Calculated properties

Compound & Symmetry & System & Theory & Remark & Result & lab value \\
\hline
CsCl-type MgSc & - & spin-restricted & r2SCAN & - & density ρ 2.47 g/cc; atomization energy per atom 2.91 eV/atom; Fermi-level density of states 1.15 per eV per atom & - \\
Cd2Os2O7 & Fd-3m & - & HSE06 & - & calculated E_gap 1.55 eV & band gap = 0.08 eV (pyrochlore, resistivity) \\
Cr8Li5Mo3O19 & P1 & - & PBE0 & - & net spin moment 0.09 μB per atom & - \\
Gd2MnOs3 & P63/mmc & - & r2SCAN & - & net spin moment 1.81 μB per atom & - \\
AcCuNb2O7 & I-4m2 & - & HSE06 & - & calculated E_gap 0.95 eV & - \\
Be2CrF6 & P21/c & - & r2SCAN+U+rVV10 & - & heat of formation -3.19 eV/atom & - \\
B5S4Se & R-3m & - & r2SCAN & - & heat of formation -0.40 eV/atom & - \\
Li2O8SnV3 & Cc & - & r2SCAN+U & the magnetic order is undecided & maximum local magnetic moment 1.42 Bohr magnetons; μ_0M_s 0.40 T; magnetic energy difference ΔE = E_other − E_FM (lowest-energy other order) 0.0 meV per magnetic atom & - \\
Cl2Cu3F6K2 & R-3m & bands: r2scan & r2SCAN & - & bandwidth W of the frontier d band 0.90 eV; largest hopping integral in the frontier d bands 0.144 eV; number of dimensions spanned by the strong hopping paths 2; spread in frontier d-orbital energies ε_d 0.17 eV & - \\
delta-YH2 & Fm-3m & - & r2SCAN & - & density ρ 4.29 g/cc; decomposition energy ΔE_d (compound minus competing phases) -27 meV/atom; atomization energy per atom 3.73 eV/atom; Fermi-level density of states 0.22 per eV per atom & density = 4.41 g/cm³ \\
Sc2Zr2As3S & P4/mmm & - & r2SCAN & - & volume per atom 19.8 Å³ per atom & - \\
Hf5Se10Sn2Te2 & Pm & - & HSE06 & - & calculated smallest direct gap 1.10 eV & - \\
LiTi2Ni3Sb3 & Imm2 & no spin & PBE & - & density ρ 6.84 g/cc; atomization energy per atom 4.45 eV/atom & - \\
BiCaSc3Te4 & P2/m & - & r2SCAN & - & heat of formation -1.40 eV/atom & - \\
CrCs3F5 & P4/mbm & - & r2SCAN+U & - & heat of formation -2.87 eV/atom & - \\
ZnBe2WN4 & P-42m & - & r2SCAN & - & net spin moment 0.00 μB per atom & - \\
CaNaSi4 & I-4m2 & - & r2SCAN & - & density ρ 2.44 g/cc; atomization energy per atom 3.76 eV/atom; Fermi-level density of states 0.34 per eV per atom & - \\
AsMn2RbTe & I4mm & - & r2SCAN & - & volume per atom 27.9 Å³ per atom & - \\
CsI3Sn & P63/mmc & - & r2SCAN+rVV10 & - & density ρ 4.54 g/cc; decomposition energy ΔE_d (compound minus competing phases) 33 meV/atom; atomization energy per atom 2.76 eV/atom & - \\
Fe2Ga8Lu & I4/mmm & - & r2SCAN & - & volume per atom 18.0 Å³ per atom & - \\
Li2MnSe2 & Pmma & double counting: following, kelvin: 600 & PBEsol+DMFT at 600 K, paramagnetic & - & E_g (DMFT, paramagnetic) 3.0 eV; largest dynamically screened local magnetic moment along a single axis in the paramagnetic phase (DMFT) 4.8 Bohr magnetons; largest equal-time local moment along one axis in DMFT 4.78 Bohr magnetons & - \\
B2Cs2CuO5 & Cc & - & r2SCAN+rVV10 & - & calculated E_gap 1.67 eV & - \\
Ba2F2O2Pd & I4/mmm & - & PBE & - & net spin moment 0.00 μB per atom & - \\
MnN2Ti & P3m1 & - & r2SCAN & - & heat of formation -1.23 eV/atom & - \\
CsCu2F7 & P4/mmm & transition: Néel & PBE linear response, Monte Carlo & - & antiferromagnetic ordering temperature T_N from linear-response exchange parameters 535 K & - \\
EuH8Tc & I4mm & - & HSE06 & - & heat of formation -0.20 eV/atom & - \\
Ba2O6TaY & R-3 & - & HSE06 & - & heat of formation -3.29 eV/atom & - \\
AgI2O6 & P21/c & - & r2SCAN+rVV10 & - & maximum local magnetic moment 0.45 Bohr magnetons; μ_0M_s 0.00 T; magnetic energy difference ΔE = E_other − E_FM (lowest-energy other order) -34 meV per magnetic atom & - \\
B1 MgS & - & - & PBE & - & volume per atom 17.9 Å³ per atom & volume = 17.61 Å³/atom (diffraction) \\
AlKS2 & I-42d & - & HSEsol & - & heat of formation -1.41 eV/atom & - \\
AgAlF6Rb & Imma & - & r2SCAN & - & heat of formation -2.88 eV/atom & - \\
Tm5CuSi2 & Cmcm & - & r2SCAN & - & heat of formation -0.56 eV/atom & - \\